First-principles data

## Zn₃BeTe₄ (I-42m), temperature: 300
Boltzmann equation in r2SCAN+rVV10 results
average lattice thermal conductivity at 300 K (r2SCAN+rVV10): 15.8 W/mK
r2SCAN BTE phonon thermal conductivity κ_ph in the direction of poorest heat conduction at 300 K: 15.20 W/mK
ratio of maximum to minimum directional lattice thermal conductivity at 300 K from the Boltzmann transport equation with the r2SCAN functional: 1.06
mean phonon Γ/ω at 300 K (r2SCAN BTE): 0.68 %
Wigner coherence term as a fraction of the total lattice thermal conductivity at 300 K (r2SCAN, Boltzmann transport): 0.57 %

## Sr₂BiVO₆ (Cmc2₁)
r2SCAN+U results
formation energy per atom: -2.67 eV per atom

## TmMn₆Al₆ (Imm2)
DFT-r2SCAN results
density ρ: 5.47 g/cm³
energy relative to competing phases: 36 meV per atom
density of states at the Fermi level: 0.47 per eV per atom

## double perovskite Ba₂ZnMoO₆
r2SCAN+rVV10 results
density ρ: 6.70 g/cm³
energy relative to competing phases: -22 meV per atom
cohesion energy: 5.59 eV per atom

## GaGeO3 (P-31m), temperature: 300, mass of: Ga, mass: 280.0
Boltzmann equation in r2SCAN, with Ga's mass set to 280 results
orientation-averaged phonon thermal conductivity at 300 K from the Boltzmann transport equation using r²SCAN and a modified mass for one element: 21.08 W/mK
lattice thermal conductivity along the most conductive direction at 300 K (BTE, r2SCAN, atomic mass of one element changed): 23.61 W/mK
minimum over directions of the lattice thermal conductivity κ_l at 300 K from r2SCAN Boltzmann transport with mass substitution on one element: 16.01 W/mK
lattice thermal conductivity anisotropy κ_max/κ_min at 300 K with one element's mass changed (BTE, r2SCAN): 1.47
direction-averaged κ_L at 300 K without isotope scattering (r2SCAN phonon BTE, modified atomic mass for one element): 21.61 W/mK
mean relative phonon linewidth at 300 K (BTE, r2SCAN, one element's mass changed): 1.09 %

## LiTm2Rh3 (P-3m1)
r2SCAN, from the optical spectrum results
Drude plasma frequency: 4.14 eV

## Y5BS4 (I4/m)
DFT-r2SCAN results
density ρ: 4.62 g/cm³
energy relative to competing phases: 5 meV per atom
cohesion energy: 5.84 eV per atom
density of states at the Fermi level: 0.27 per eV per atom

## orthorhombic distrontium silicide(011) surface
DFT-r2SCAN results
surface energy: 0.64 J/m²

## K₃Mo₂Br₉ (P6₃/m)
r2SCAN+U+rVV10 results
V/N: 31.3 Å³ per atom
observed: volume = 30.41 Å³/atom (diffraction)

## Sr₂Ca₂Sb₂O (I4/mmm)
r2SCAN+rVV10 results
density ρ: 4.46 g/cm³
energy relative to competing phases: -61 meV per atom
cohesion energy: 4.32 eV per atom

## Zr₅N₂(21-1) surface (C2/c)
DFT-r2SCAN results
surface energy: 2.05 J/m²

## Cu₂ZnSiTe₃S (Cm), temperature: 300
DFT-r2SCAN results
LTC in the direction of easiest heat flow at 300 K from the phonon Boltzmann equation at the r2SCAN level: 6.41 W/mK
directionally averaged lattice thermal conductivity κ_l at 300 K for a monoisotopic composition (Peierls–Boltzmann equation, r2SCAN): 6.11 W/mK
r2SCAN BTE 4ph share of heat-carrying phonon scattering at T = 300 K: 12.2 %
thermal-conductivity-weighted median phonon mean free path at 300 K from r2SCAN BTE calculations: 115.3 nm
lattice contribution to the thermal conductivity along a at 300 K (Boltzmann transport, r2SCAN functional): 6.01 W/mK
lattice thermal conductivity along the b axis at 300 K (BTE, r2SCAN): 6.41 W/mK